Nb4C3N2 (space group C2/m) by DFT-PBE → formation energy per atom -0.51 eV/atom
Ru2HgSi (space group P4/mmm) by DFT-PBEsol → formation energy per atom -0.15 eV/atom
MnP (space group Pnma, #62) by WC (remark: doubtful: it includes the strain energy of another functional's geometry) → formation energy per atom -0.72 eV/atom [experiment: formation enthalpy -96.3 kJ/mol, or -0.499 eV/atom (powder)]
SnS (space group Pnma, #62) by DFT-PBE (remark: doubtful: it includes the strain energy of another functional's geometry) → formation energy per atom -0.44 eV/atom [experiment: formation enthalpy -100 kJ/mol (298 K)]
SnZrS2Se2 (space group Pm, #6) by PET-OMat-S+D3(BJ) (machine-learned potential) → formation energy per atom -0.92 eV/atom
Hg4TeSe3 (space group P-43m) by DFT-PBEsol → formation energy per atom -0.18 eV/atom
Hf4TaC5 (space group I4/m) by DFT-PBEsol → formation energy per atom -0.99 eV/atom
V2RhCoGe2 (space group Pmn21) by DFT-PBEsol → formation energy per atom -0.39 eV/atom
ZnMgGe2O6 (space group R3, #146) by PBE+D3 → formation energy per atom -1.99 eV/atom
BiSbSTe2 (space group Pm, #6) by DFT-PBEsol → formation energy per atom -0.18 eV/atom
alpha-Si3N4 by DFT (LDA) (remark: doubtful: it includes the strain energy of another functional's geometry) → formation energy per atom -1.62 eV/atom [experiment: formation enthalpy -828.9 kJ/mol (α)]
TiS (space group P63/mmc) by PET-OMAD-S (machine-learned potential) → formation energy per atom -1.60 eV/atom [experiment: formation enthalpy -269.8 kJ/mol (thermochemical tables of Kubaschewski et al.)]